Computed values

Al2Ca6O [C2/m], sulfur atom occupying an oxygen lattice site (S_O), substitution level 1/4 / SevenNet-l3i5 (machine-learned potential) / substitution energy E_sub 2.43 eV
Ga5InP6 [P2], neutral indium on the gallium site (In_Ga) (site 2 of 3), 24-atom cell, chemical potentials of the pure elements / SevenNet-l3i5 (machine-learned potential) / formation enthalpy 0.46 eV
Ni2ZrGe2 [P4/nmm], Ga substituting for Ge (5-fold site), 1 in 16 / rMS-RPBEl / mean density of states in a window of roughly ±0.4 eV centred on E_F 0.530 states/eV per atom
SbAsAg2Se4 [P2/m] / DFT (LDA) / mean density of states in a window of roughly ±0.4 eV centred on E_F 0.200 states/eV per atom
AlGa5Sb6 [Pmm2], lead atom occupying an aluminum lattice site (Pb_Al), substitution level 1/4 / optB88-vdW / calculated highest occupied to lowest unoccupied eigenvalue gap 0.000 eV
InP(100) surface [P42/mnm], 17.9 Å thin film / DFT (LDA) / calculated band-gap energy 0.90 eV; vs measured: bulk InP (F-43m): band gap = 1.35 eV (300 K)
NiIr2Ca2(100) surface [Immm], 6.5 Å thin film / DFT-r2SCAN / surface energy γ 1.50 J/m2
CuLaSTe [P21/c] / DFT-HSE06 / ρ 6.353 g/cm3 / mean nearest-neighbor separation 2.542 Å / a 6.516 Å / unit-cell parameter b 7.772 Å / c-axis lattice parameter 7.504 Å / lattice parameter β (conventional cell) 94.97 deg; vs measured: a = 6.495, b = 7.769, c = 7.466 Å (153 K, X-ray diffraction, on the paper's own axes)
Ag3Ca3PSb2 [P-62m] / DFT-PBEsol / V/N 22.4 Å³/atom
Ag3Sr2BaO6 [C2/m] / r2SCAN-L / calculated band-gap energy 0.00 eV
PdPt2Co [P4/mmm] / DFT-PBEsol / V/N 13.9 Å³/atom
MoTa2Si2 [P4/mbm], germanium atom occupying a silicon lattice site (Ge_Si), substitution level 1/12 / DFT-r2SCAN / substitution energy E_sub 0.79 eV
MgLaPd2Ga [I-4m2], Pb substituting for Ga, 1 in 5 / DFT-PBEsol / substitution energy E_sub 0.62 eV
ReZnF6 [R-3], cadmium atom occupying a zinc lattice site (Cd_Zn), substitution level 1/4 / DFT-r2SCAN / total spin moment per cell 12 μ_B / maximum local spin moment 1.787 μ_B
HgCsBrICl [P21/m] / DFT-PBEsol / formation enthalpy -1.13 eV atom⁻¹
MoTaAs4 [Cm], zirconium atom occupying a tantalum lattice site (Zr_Ta), substitution level 1/6 / DFT-r2SCAN / a 9.255 Å / unit-cell parameter b 3.394 Å / c-axis lattice parameter 7.764 Å / ⟨d_NN⟩ (dopant site, 11-fold coordination) 2.890 Å / change in cell volume per atom 0.889 %
InAuY [P31m], neutral yttrium on the indium site (Y_In), supercell of 27 atoms / TASK / mean density of states in a window of roughly ±0.4 eV centred on E_F 0.364 states/eV per atom
Sn3GaAl2Ag2Ba2 [C2] / BEEF-vdW (remark: doubtful: it includes the strain energy of another functional's geometry) / alloy formation enthalpy from the Imm2 parent compounds BaAgAlGa2 and BaAgAlSn2 -8.085 meV/atom
ZnMg7 [P-6m2], neutral zinc-site vacancy (V_Zn), supercell size: 48 atoms, chemical potential limit: Zn-rich / DFT (LDA) (remark: doubtful: it includes the strain energy of another functional's geometry) / formation enthalpy 0.78 eV
Au(311) surface [Im-3m], 9.3 Å thin film / HISS (remark: doubtful: it includes the strain energy of another functional's geometry) / surface energy γ 0.99 J/m2; vs measured: Au (Fm-3m): mean surface energy = 1.39 J/m² (at the melting point)
Al2Mg3Se6 [R3] / DFT-HSE06 / calculated maximum bandgap in the neighbourhood of the Fermi energy 3.142 eV / calculated highest occupied to lowest unoccupied eigenvalue gap 3.142 eV
AlZnCa6 [C2/m], neutral zinc-site vacancy (V_Zn), 32-atom cell, chemical potentials of the pure elements / DFT-r2SCAN / formation enthalpy 0.89 eV
Ba3SiO5 [I4/mcm], Lu substituting for Ba (8-fold site), 1 in 12 / DFT-r2SCAN / total spin moment per cell 1 μ_B / maximum local spin moment 0.113 μ_B
Ti2Cr2CN3 [R-3m], (11-20) surface, 4.4 Å film / TASK / mean density of states in a window of roughly ±0.2 eV centred on E_F 0.363 states/eV per atom / spin polarization near the Fermi level 34.23 % / maximum local spin moment 2.536 μ_B
AlMo5Nb6 [Immm] / DFT-PBEsol / formation enthalpy -0.14 eV atom⁻¹
LiCO2 [P21/c], B substituting for C, 1 in 8 / DD-RSH-CAM (remark: doubtful) / calculated maximum bandgap in the neighbourhood of the Fermi energy 5.675 eV
Mg2MnPd3 [P-3m1], (10-10) surface, 3.8 Å film / DFT-HSE06 (remark: not the ground state; doubtful: the result may have an error that comes from the set-up or the analysis) / maximum local spin moment 4.476 μ_B
GaZnIr2 [Fm-3m], indium atom occupying a gallium lattice site (In_Ga), substitution level 1/8 / DFT-HSE06 / substitution energy E_sub 1.16 eV
Pd5V [Cmmm] / MEAM (force field) / V/N 14.6 Å³/atom
Ni3Ru2Si5 [Cmmm] / vdW-DF3-opt2 / mean density of states in a window of roughly ±0.4 eV centred on E_F 0.372 states/eV per atom
Ba3Ca3AsP5 [R3] / DFT-PBEsol / bulk modulus B_0 47 GPa
LiCN4H2O [P-1], 2D sheet, 2-layer / PBEsol+D3 / conduction band minimum below the vacuum level 1.23 eV